Crystal	Space group	Method	Result	expt.
Ni$_5$MnO$_{10}$B$_2$	Pmc2$_1$	r²SCAN+U	electric field gradient V$_{zz}$ at Mn 3.91 ×10²¹ V/m²; quadrupole asymmetry parameter for manganese 0.53; size of the Mn NMR quadrupolar coupling C$_Q$ 31.2 MHz; highest Mn NQR frequency 8.92 MHz	-
Ga$_3$Au$_2$Ba	P6/mmm	r²SCAN	electric field gradient V$_{zz}$ at Ba 9.41 ×10²¹ V/m²; quadrupole asymmetry parameter for barium 0.00; size of the Ba NMR quadrupolar coupling C$_Q$ 53.7 MHz; highest Ba NQR frequency 26.8 MHz; electric field gradient V$_{zz}$ at Ga -3.54 ×10²¹ V/m²; quadrupole asymmetry parameter for gallium 0.36	-
LaTl$_2$LiBr$_6$	P2$_1$/c	r²SCAN+rVV10	electric field gradient V$_{zz}$ at Li -0.015 ×10²¹ V/m²; quadrupole asymmetry parameter for lithium 0.88; size of the Li NMR quadrupolar coupling C$_Q$ 0.014 MHz; highest Li NQR frequency 0.008 MHz; electric field gradient V$_{zz}$ at Tl -3.97 ×10²¹ V/m²; quadrupole asymmetry parameter for thallium 0.21	-
AuRh$_2$Mg$_8$	C2/m	r²SCAN	electric field gradient V$_{zz}$ at Rh -1.15 ×10²¹ V/m²; quadrupole asymmetry parameter for rhodium 0.93	-
Mn$_2$Ca$_3$O$_7$	Cmcm	r²SCAN+U	electric field gradient V$_{zz}$ at Mn -2.22 ×10²¹ V/m²; quadrupole asymmetry parameter for manganese 0.19; size of the Mn NMR quadrupolar coupling C$_Q$ 17.7 MHz; highest Mn NQR frequency 5.27 MHz	-
SnSrO$_3$	C2/c	r²SCAN	electric field gradient V$_{zz}$ at Sr 4.20 ×10²¹ V/m²; quadrupole asymmetry parameter for strontium 0.61; size of the Sr NMR quadrupolar coupling C$_Q$ 30.9 MHz; highest Sr NQR frequency 5.00 MHz	SnSrO3 (Pnma): field gradient asymmetry = 0.73 (for Sr, by nuclear magnetic resonance), quadrupole coupling = 31.6 MHz (for Sr, for ⁸⁷Sr, by nuclear magnetic resonance)
Ta5MoMn4	P4/mmm	r²SCAN	electric field gradient V$_{zz}$ at Mo 4.18 ×10²¹ V/m²; quadrupole asymmetry parameter for molybdenum 0.00; size of the Mo NMR quadrupolar coupling C$_Q$ 2.22 MHz; highest Mo NQR frequency 0.666 MHz	-
LiCu3MnS4	P-43m	r²SCAN	electric field gradient V$_{zz}$ at S -1.05 ×10²¹ V/m²; quadrupole asymmetry parameter for sulfur 0.00; size of the S NMR quadrupolar coupling C$_Q$ 1.76 MHz; highest S NQR frequency 0.878 MHz	-
TiAg$_2$Fr$_2$S$_4$	P4$_2$/mcm	r²SCAN+rVV10	electric field gradient V$_{zz}$ at Fr -8.28 ×10²¹ V/m²; quadrupole asymmetry parameter for francium 0.62; electric field gradient V$_{zz}$ at Ag -4.83 ×10²¹ V/m²; quadrupole asymmetry parameter for silver 0.43; electric field gradient V$_{zz}$ at Ti -1.25 ×10²¹ V/m²; quadrupole asymmetry parameter for titanium 0.00	-
Ga$_7$Fe$_5$La	Imm2	r²SCAN	electric field gradient V$_{zz}$ at La 8.82 ×10²¹ V/m²; quadrupole asymmetry parameter for lanthanum 0.39; size of the La NMR quadrupolar coupling C$_Q$ 44.0 MHz; highest La NQR frequency 9.27 MHz	-
MgTlSbI$_6$	P312	r²SCAN+rVV10	electric field gradient V$_{zz}$ at Sb -0.32 ×10²¹ V/m²; quadrupole asymmetry parameter for antimony 0.00; size of the Sb NMR quadrupolar coupling C$_Q$ 4.23 MHz; highest Sb NQR frequency 1.27 MHz; electric field gradient V$_{zz}$ at I 32.6 ×10²¹ V/m²; quadrupole asymmetry parameter for iodine 0.95	-
Gd$_2$CF$_2$	P$\bar{3}$m1	r²SCAN	electric field gradient V$_{zz}$ at F 0.29 ×10²¹ V/m²; quadrupole asymmetry parameter for fluorine 0.03	-
Au$_4$MgCa	C2/m	r²SCAN	electric field gradient V$_{zz}$ at Ca -0.80 ×10²¹ V/m²; quadrupole asymmetry parameter for calcium 0.13; size of the Ca NMR quadrupolar coupling C$_Q$ 0.792 MHz; highest Ca NQR frequency 0.169 MHz; electric field gradient V$_{zz}$ at Mg 0.14 ×10²¹ V/m²; quadrupole asymmetry parameter for magnesium 0.76	-
SnGa$_3$Ag$_4$Ca$_2$	P$\bar{4}$m2	r²SCAN	electric field gradient V$_{zz}$ at Ca 0.73 ×10²¹ V/m²; quadrupole asymmetry parameter for calcium 0.34; size of the Ca NMR quadrupolar coupling C$_Q$ 0.718 MHz; highest Ca NQR frequency 0.152 MHz; electric field gradient V$_{zz}$ at Sn -11.0 ×10²¹ V/m²; quadrupole asymmetry parameter for tin 0.00	-
Al$_6$Ru$_5$Fe	Immm	r²SCAN	electric field gradient V$_{zz}$ at Fe 3.11 ×10²¹ V/m²; quadrupole asymmetry parameter for iron 0.71	-
Na4Al3Ge3O12Br	P-43n	r²SCAN	electric field gradient V$_{zz}$ at O 9.11 ×10²¹ V/m²; quadrupole asymmetry parameter for oxygen 0.26; size of the O NMR quadrupolar coupling C$_Q$ 5.64 MHz; highest O NQR frequency 1.67 MHz; electric field gradient V$_{zz}$ at Br 0.00 ×10²¹ V/m²	-
TaF$_5$	Pnma	r²SCAN+rVV10	electric field gradient V$_{zz}$ at Ta -28.7 ×10²¹ V/m²; quadrupole asymmetry parameter for tantalum 0.30; size of the Ta NMR quadrupolar coupling C$_Q$ 2204 MHz; highest Ta NQR frequency 468 MHz	-
LaYH2Cl4	P-6m2	r²SCAN+rVV10	electric field gradient V$_{zz}$ at La 10.2 ×10²¹ V/m²; quadrupole asymmetry parameter for lanthanum 0.00; size of the La NMR quadrupolar coupling C$_Q$ 51.0 MHz; highest La NQR frequency 10.9 MHz; electric field gradient V$_{zz}$ at Y 6.62 ×10²¹ V/m²; quadrupole asymmetry parameter for yttrium 0.00	-
Ni$_2$SrSi	P6$_3$/mmc	r²SCAN	electric field gradient V$_{zz}$ at Sr -10.5 ×10²¹ V/m²; quadrupole asymmetry parameter for strontium 0.00; size of the Sr NMR quadrupolar coupling C$_Q$ 77.2 MHz; highest Sr NQR frequency 12.9 MHz; electric field gradient V$_{zz}$ at Ni 4.52 ×10²¹ V/m²; quadrupole asymmetry parameter for nickel 0.00	-
Sn$_5$Ag$_3$P$_6$	I$\bar{4}$3m	r²SCAN	electric field gradient V$_{zz}$ at Ag 8.56 ×10²¹ V/m²; quadrupole asymmetry parameter for silver 0.50; electric field gradient V$_{zz}$ at P -3.29 ×10²¹ V/m²; quadrupole asymmetry parameter for phosphorus 0.91	-
ZnSiAsP	I212121	r²SCAN	electric field gradient V$_{zz}$ at Zn -1.33 ×10²¹ V/m²; quadrupole asymmetry parameter for zinc 0.88; size of the Zn NMR quadrupolar coupling C$_Q$ 3.93 MHz; highest Zn NQR frequency 1.06 MHz; electric field gradient V$_{zz}$ at Si 0.016 ×10²¹ V/m²; quadrupole asymmetry parameter for silicon 0.39	-
ordered Na$_2$Cd$_{0.5}$Zn$_{0.5}$Si$_2$O$_6$	C2	r²SCAN	electric field gradient V$_{zz}$ at Cd -5.63 ×10²¹ V/m²; quadrupole asymmetry parameter for cadmium 0.28; electric field gradient V$_{zz}$ at Zn -1.92 ×10²¹ V/m²; quadrupole asymmetry parameter for zinc 0.39; size of the Zn NMR quadrupolar coupling C$_Q$ 5.66 MHz; highest Zn NQR frequency 1.65 MHz	-
GaK$_3$Sb$_2$	Ibam	r²SCAN+rVV10	electric field gradient V$_{zz}$ at Ga 0.80 ×10²¹ V/m²; quadrupole asymmetry parameter for gallium 0.16; size of the Ga NMR quadrupolar coupling C$_Q$ 3.29 MHz; highest Ga NQR frequency 1.65 MHz; electric field gradient V$_{zz}$ at Sb -24.2 ×10²¹ V/m²; quadrupole asymmetry parameter for antimony 0.43	-
ordered Hg$_{0.5}$Cd$_{0.5}$O	C2/m	r²SCAN	electric field gradient V$_{zz}$ at Cd 4.62 ×10²¹ V/m²; quadrupole asymmetry parameter for cadmium 0.53; electric field gradient V$_{zz}$ at O 12.0 ×10²¹ V/m²; quadrupole asymmetry parameter for oxygen 0.02; size of the O NMR quadrupolar coupling C$_Q$ 7.40 MHz; highest O NQR frequency 2.22 MHz	-
InYLa$_2$	P4/mmm	r²SCAN	electric field gradient V$_{zz}$ at La 12.4 ×10²¹ V/m²; quadrupole asymmetry parameter for lanthanum 0.77; size of the La NMR quadrupolar coupling C$_Q$ 62.0 MHz; highest La NQR frequency 12.4 MHz; electric field gradient V$_{zz}$ at Y 3.20 ×10²¹ V/m²; quadrupole asymmetry parameter for yttrium 0.00	-
Ir$_3$Rh$_3$V$_2$	Pmmm	r²SCAN	electric field gradient V$_{zz}$ at V 0.50 ×10²¹ V/m²; quadrupole asymmetry parameter for vanadium 0.93; size of the V NMR quadrupolar coupling C$_Q$ 0.626 MHz; highest V NQR frequency 0.122 MHz	-
MnLiCsTe$_2$	I$\bar{4}$m2	r²SCAN+rVV10	electric field gradient V$_{zz}$ at Cs -2.23 ×10²¹ V/m²; quadrupole asymmetry parameter for cesium 0.00; size of the Cs NMR quadrupolar coupling C$_Q$ 0.185 MHz; highest Cs NQR frequency 0.040 MHz; electric field gradient V$_{zz}$ at Li 0.00 ×10²¹ V/m²; electric field gradient V$_{zz}$ at Mn 1.28 ×10²¹ V/m²	-
RuFe$_8$Mo$_3$	P3m1	r²SCAN	electric field gradient V$_{zz}$ at Ru 0.54 ×10²¹ V/m²; quadrupole asymmetry parameter for ruthenium 0.00; size of the Ru NMR quadrupolar coupling C$_Q$ 5.95 MHz; highest Ru NQR frequency 1.79 MHz	-
Ga$_3$Rh$_9$Y$_3$Si$_2$	P$\bar{6}$2m	r²SCAN	electric field gradient V$_{zz}$ at Y 6.06 ×10²¹ V/m²; quadrupole asymmetry parameter for yttrium 0.22; electric field gradient V$_{zz}$ at Ga 2.62 ×10²¹ V/m²; quadrupole asymmetry parameter for gallium 0.16; size of the Ga NMR quadrupolar coupling C$_Q$ 10.8 MHz; highest Ga NQR frequency 5.44 MHz	-
CoHf$_6$Sb$_2$	P$\bar{6}$2m	r²SCAN	electric field gradient V$_{zz}$ at Co 7.85 ×10²¹ V/m²; quadrupole asymmetry parameter for cobalt 0.00; size of the Co NMR quadrupolar coupling C$_Q$ 79.7 MHz; highest Co NQR frequency 17.1 MHz; electric field gradient V$_{zz}$ at Sb -2.56 ×10²¹ V/m²; quadrupole asymmetry parameter for antimony 0.00	-
V$_3$Ca$_2$O$_8$	P6$_3$	r²SCAN+U	electric field gradient V$_{zz}$ at V 1.84 ×10²¹ V/m²; quadrupole asymmetry parameter for vanadium 0.67; size of the V NMR quadrupolar coupling C$_Q$ 2.31 MHz; highest V NQR frequency 0.472 MHz	-
C24H34Cl2N4NiO4P2S4	P-1	r²SCAN+rVV10	electric field gradient V$_{zz}$ at Ni -19.6 ×10²¹ V/m²; quadrupole asymmetry parameter for nickel 0.16; size of the Ni NMR quadrupolar coupling C$_Q$ 76.6 MHz; highest Ni NQR frequency 38.5 MHz; electric field gradient V$_{zz}$ at P -3.56 ×10²¹ V/m²; quadrupole asymmetry parameter for phosphorus 0.48	-